First-principles data

DFT-r2SCAN predicts that a 2D form of lead(II) selenide (PbSe) (in-plane εxx = εyy = +2.4%) has an electron affinity of 3.10 eV.
DFT-r2SCAN predicts that cubic Laves phase SrPd2 [Fd-3m] (remark: without LO-TO splitting) has a highest zone-center phonon of 211 cm-1.
PBE+D3(BJ) gives MgGeO3 [P4mm] (at 0.5 GPa) a volume of 11.3 Å³/atom. Experiment gives MgGeO3 (C2/c) at ambient pressure a volume of 10.88 Å³/atom (293 K, diffraction).
DFT-PBE predicts that Be5Pd [F-43m] (-0.5% equibiaxial strain in (110)) has a density of 4.721 g/cm³, a mean distance to the nearest neighbour of 2.227 Å, a shortest distance from Be to its first shell of neighbours of 2.105 Å, a longest distance from Be to its first shell of neighbours of 2.592 Å and a strain normal to the (110) plane of 0.182 %. In the lab, unstrained Be5Pd (phase not stated) shows a density of 4.67 g/cm³ (X-ray density).
MACE-MPA-0 (machine-learned potential) gives YSiGeNbS8 [I-4m2] (remark: without LO-TO splitting) a highest zone-center phonon of 515 cm-1.
DFT-PBE gives TiWO5 [Amm2] a density of states within about 0.2 eV of the Fermi level of 0.082 states/eV per atom.
DFT-r2SCAN gives Sc4Y3N7 [C2/m] a formation energy of -2.04 eV/atom.
optB88-vdW gives ZnIn4SnN6 [Cm] a volume of 15.6 Å³/atom.